Compound & Space group & Case & experiment & Theory & Remark & Result \\
\hline
GaV4S8 & F-43m & - & GaV4S8 (rhombohedral lacunar spinel, R3m): ordered moment = 0.22 μB (for V, 1.5 K, powder neutron diffraction) & SCAN & - & spin moment of V 1.15 μB \\
perovskite potassium magnesium fluoride & Pm-3m & - & shear modulus = 48.75 GPa (perovskite, single crystal, 293 K, Hill average of single-crystal constants, ultrasonic pulse), Poisson's ratio = 0.233 (perovskite, single crystal, 293 K, Hill average of single-crystal constants, ultrasonic pulse), C11 = 138.5 GPa (298 K, ultrasonic pulse superposition), C12 = 44.1 GPa (298 K, ultrasonic pulse superposition) & r2SCAN+rVV10 & - & isotropic shear modulus 53.6 GPa; isotropic Young's modulus 132 GPa; isotropic Poisson's ratio 0.230; elastic constant C11 157 GPa; elastic constant C12 43.4 GPa; elastic constant C13 43.4 GPa \\
full-Heusler Ru2TiSi & - & - & - & PET-OMat (a learned potential that was trained on PBE), at its own relaxed structure and not DFT's & - & formation energy -0.9 eV per atom \\
siderite (iron carbonate) & - & - & formation enthalpy = -747.68 kJ/mol (siderite, 298 K) & BLYP & - & formation energy -1.2 eV per atom \\
alpha-CsCl & Pm-3m & - & static permittivity = 7.2 (table mostly at 300 K) & RPBE & - & static dielectric constant 18 \\
PrB6 (praseodymium hexaboride) & Pm-3m & - & - & HSE06 & 4f levels left out & calculated band gap 0.0 eV \\
lawrencite (ferrous chloride) & R-3m & - & formation enthalpy = -341.8 kJ/mol (298 K, review of thermochemical data) & PBE0 & - & formation energy -1.3 eV per atom \\
Ba2YInSe5 & Cmc21 & on the r2SCAN+rVV10 structure & band gap = 2.31 eV (powder, diffuse reflectance) & G0W0@PBE & - & calculated band gap 2.2 eV \\
Na2IrO3 & C2/m & - & - & r2SCAN & - & formation energy -1.4 eV per atom \\
ZrSe3 (zirconium triselenide) & P2_1/m & - & volume = 23.89 Å³/atom (diffraction) & BEEF-vdW & - & volume 26 Å³ per atom \\
PbO-type iron telluride & - & - & FeTe (P63/mmc): volume = 17.67 Å³/atom (diffraction) & LAK & - & volume 29 Å³ per atom \\
full-Heusler Ru2VSi & - & - & - & BEEF-vdW & in its own antiferromagnetic order & net magnetic moment 0.0 μB per atom \\
Ca2AlTaO6 & P21/c & - & - & r2SCAN+rVV10 & - & lattice constant a 5.349 Å; lattice constant b 5.409 Å; lattice constant c 9.276 Å; cell angle β 125.07 degrees \\
orthorhombic tantalum(V) nitride & - & - & - & HSE06+D3 & the highest polar mode's & TO phonon at Γ 893 cm⁻¹ \\
TbFeO3 & Pnma & - & ordered moment = 4.8 μB (orthorhombic perovskite, for Fe, neutron diffraction) & PBE & 4f moments left out & spin moment of Fe 3.54 μB \\
BaHgS2 & Pmc2_1 & r2SCAN+rVV10 optimized structure & - & evGW0 & - & calculated band gap 2.4 eV \\
B2 ZrRu & Pm-3m & - & - & PBE & - & net magnetic moment 0.0 μB per atom \\
Zr5Sn3 & P6_3/mcm & - & a = 8.461, c = 5.777 Å (hexagonal Mn5Si3-type, powder XRD Rietveld refinement) & RPBE & - & lattice constant a 8.596 Å; lattice constant c 5.847 Å \\
PrLuSe3 & Cmcm & - & - & RPBE & - & formation energy -1.8 eV per atom \\
Ba2EuSbO6 & Fm-3m & - & - & r2SCAN+D4 & - & net magnetic moment 0.6 μB per atom \\
rock-salt barium sulfide & - & - & - & r2SCAN0 & - & isotropic shear modulus 26.9 GPa; isotropic Young's modulus 67.6 GPa; isotropic Poisson's ratio 0.256; elastic constant C11 102 GPa; elastic constant C12 18.2 GPa; elastic constant C13 18.2 GPa \\
CsMnBr3 (cesium manganese bromide) & P6_3/mmc & - & ordered moment = 3.5 μB (CsNiCl3 type, for Mn, 4.5 K) & PBE0 & - & spin moment of Mn 4.55 μB \\
PbCu2O2 & C2/c & - & volume = 15.08 Å³/atom (diffraction) & revTPSS & - & volume 14 Å³ per atom \\
rock-salt gadolinium nitride & - & - & GdN (Fm-3m): ordered moment = 7 μB (film, 79.4 nm, for Gd, SQUID saturation magnetisation) & LDA & - & spin moment of Gd 6.83 μB \\
PdH & Fm-3m & - & - & optB86b-vdW & - & formation energy -0.1 eV per atom \\
δ-aluminum oxyhydroxide & Pmn2_1 & - & bulk modulus = 162.9 GPa (single crystal, Brillouin scattering) & r2SCAN0 & - & bulk modulus 181 GPa \\
NaAsS2 & P21/c & - & - & RPBE & it relaxed far from the starting structure & formation energy -0.6 eV per atom \\
hcp rhenium & P6_3/mmc & - & bulk modulus = 372 GPa (hcp, earlier compression experiment) & optB86b-vdW & - & bulk modulus 379 GPa \\
half-Heusler titanium nickel tin & F-43m & - & volume = 17.47 Å³/atom (diffraction) & rVV10 & - & volume 18 Å³ per atom \\
YbB6 (ytterbium hexaboride) & Pm-3m & - & - & rev-vdW-DF2 & - & volume 10 Å³ per atom \\
C14 ScMn2 & - & - & - & PBEsol & in its own antiferromagnetic order & net magnetic moment 0.0 μB per atom \\
hcp Gd & P63/mmc & - & ordered moment = 6.44 μB (single crystal, for Gd, local 4f moment by spin density integration, below saturation at unstated measurement temperature, excludes conduction electron polarization, polarized neutron diffraction) & PBE+D3 & - & spin moment of Gd 7.24 μB \\